First-principles data

[HISS+SOC] La4CoSb2 in Cmmm: volume = 29.7 Å³/atom
[MACE-MPA-0 (machine-learned potential)] Ti4CN3 in P2/c: volume = 9.6 Å³/atom
[HISS] CrCo3 in Pm-3m, No. 221 (remark: doubtful: the cell isn't fully relaxed): volume = 12.7 Å³/atom
[MACE-MPA-0 (machine-learned potential)] WNbCr2C3 in Cm: volume = 10.4 Å³/atom
[r²SCAN+D3(BJ)] Cs2CuAgO2 in Fmmm, No. 69: volume = 25.2 Å³/atom
[r2SCAN] Ca4Mg4SiGe3 in I4mm: volume = 23.5 Å³/atom
[r²SCAN+D3(BJ)] niobium diselenide in Cmcm, No. 63: volume = 22.3 Å³/atom [measured: NbSe2 (P-6m2): volume = 21.56 Å³/atom (diffraction)]
[EAM (force field)] Pt3Ag2 in C2/m: volume = 15.3 Å³/atom
[SevenNet-0 (machine-learned potential)] LiFe2P2 in Fmmm, No. 69: volume = 12.8 Å³/atom
[PBEsol] lithium cyanide in Pnma, No. 62: volume = 17.6 Å³/atom [measured: volume = 17.69 Å³/atom (diffraction)]
[PBEsol] rock-salt CrN in Fm-3m (remark: not the ground state): volume = 8.3 Å³/atom [measured: volume = 8.92 Å³/atom (diffraction)]
[MACE-MPA-0 (machine-learned potential)] CuSbS3 in C2/m: volume = 27.6 Å³/atom
[PBEsol] Ti2NbIn in Cmcm: volume = 17.6 Å³/atom
[r2SCAN] Y3Sb2Se in P-3m1, No. 164: volume = 27.9 Å³/atom
[r²SCAN+D3(BJ)] zirconium tritelluride in P21/m, No. 11: volume = 29.6 Å³/atom [measured: volume = 28.95 Å³/atom (293 K, diffraction)]
[PBEsol] ordered La2Te2.75S0.25 in C2, No. 5: volume = 38.8 Å³/atom